Fr2MoOI5 [I4mm] by HSE06 (remark: not the ground state) → max. atomic spin moment ms 0.472 μB
LuGa2AlO6 [R-3] by PBEsol → θD from elastic constants 561.9 K
CdZnHg2STe3 [Amm2], -0.8% biaxial strain in the (001) plane by PBEsol → ΔE vs. the undeformed cell 0.574 meV/atom, mean in-plane stress σ∥ (positive = tensile) -0.383 GPa
Sr3TiSn2O9 [P-3m1] by r2SCAN+D3(BJ)-ATM → V/N 12.8 A^3/atom
D022 VPt3 [I4/mmm], +2% biaxial strain in the (100) plane by PBEsol → near-Fermi-level density of states (DOS, window half-width ≈ 0.2 eV) 0.920 states/eV per atom, mean magnitude of the group velocity on the Fermi surface 3.163 10⁵ m/s, spin polarization ratio near the Fermi energy 26.83 %, max. atomic spin moment ms 0.574 μB, ΔE vs. the undeformed cell 11.20 meV/atom, mean in-plane stress σ∥ (positive = tensile) 6.140 GPa [lab value: unstrained VPt3 (phase not stated): ordered moment 1 μB (for V, 1.7 K, atomically ordered)]
HfMo2SiC4 [P3m1] by PBEsol → elastic stiffness coefficient c33 315.2 GPa, elastic stiffness coefficient c44 65.62 GPa, ν (Hill average) 0.338, vL (polycrystal) 6.464 km s⁻¹, S-wave velocity of the polycrystalline material 3.201 km s⁻¹, θD from elastic constants 460.2 K
wurtz-stannite Cu2CdSiS4, under uniaxial strain of -0.75% in the [010] direction by HSE06 → calculated band-gap energy 2.34 eV [lab value: unstrained Cu2CdSiS4 (wurtz-stannite, Pmn21): band gap 2.45 eV (300 K, indirect)]
B6Ge [R-3m] by PET-OMat-S (machine-learned potential) → bulk modulus 151 GPa
Pb2CdSnTe4 [R3m] by PET-OMat-S (machine-learned potential) → V/N 33.1 A^3/atom
Sc3NiGa3Si2 [P-62m] by PET-OMat-S (machine-learned potential) → V/N 16.6 A^3/atom
VCuAl2 [P4/mmm] by HSE06 → calculated band-gap energy 0.00 eV
FeSi-type RuSi, under uniaxial strain of -1% in the [110] direction by vdW-DF3-opt2 → calculated band-gap energy 0.17 eV [lab value: unstrained RuSi (P213): band gap 0.26 eV (electrical transport)]
BaCa3Si8 [R32] by PET-MAD-S 1.6 (machine-learned potential) → V/N 22.3 A^3/atom
PtN2O2 [R-3m], at p = 2 GPa by HSE06+D3 → unit-cell edge length a 3.109 Å, cell parameter along the c axis 23.16 Å, D_calc 6.553 g/cm³, mean nearest-neighbor separation 1.649 Å, smallest first-neighbour distance of platinum 2.015 Å, longest Pt–neighbour distance in the first coordination sphere 2.015 Å
wurtzite BeO [P63mc], +5.4% shear strain between [0001] and [1-100] by r2SCANh → calculated smallest direct gap 9.280 eV [lab value: unstrained BeO (P63mc): band gap 10.6 eV]
GaAl2Sb3 [I-4m2], at 1 GPa by PET-OMat-S (machine-learned potential) → lowest q = 0 optical phonon frequency ν_opt (minus sign if imaginary) 58.16 1/cm, mean κ_lat (T = 300 K) 30.41 W/(m K), κph(300 K) perpendicular to the c axis 32.81 W/(m K), lattice thermal conductivity (κxx + κyy + κzz)/3 at 300 K with one isotope per element 30.92 W/(m K)
Cs2SeI4 [I4/mmm] by r²SCAN → unit-cell edge length a 8.456 Å, cell parameter along the c axis 10.35 Å, D_calc 3.827 g/cm³, mean nearest-neighbor separation 3.155 Å, smallest first-neighbour distance of cesium 3.956 Å, longest Cs–neighbour distance in the first coordination sphere 3.956 Å
WCo2 [Immm] by PBEsol → total magnetic moment per atom 0.27 μB per atom
Si2GeC [P-4m2] by GFN1-xTB (tight binding) → V/N 16.3 A^3/atom
RbScGeBr6 [P312] by r2SCAN+D3(BJ) (remark: doubtful) → directionally averaged hole effective mass (harmonic mean) 5.567 mₑ
GeSe [P3m1] by TASK → calculated smallest direct gap 1.493 eV [lab value: GeSe (Pnma): smallest direct gap 1.15 eV (single crystal, room-temperature absorption)]
SrAl4O7 [C2/c], +2% biaxial strain in the (001) plane by vdW-DF2 → calculated smallest direct gap 3.686 eV [lab value: SrAl4O7 (C2/c): optical gap 5.11 eV (powder, doped with 15% Dy3+, combustion synthesis, UV absorption)]
B19 TiPd, (100) in-plane biaxial strain of +2.4% by HSE06 (remark: without LO-TO splitting) → highest Γ-point phonon frequency 223 1/cm
Sn4TiS4Se6 [P3m1] by CAM-B3LYP → calculated band-gap energy 3.56 eV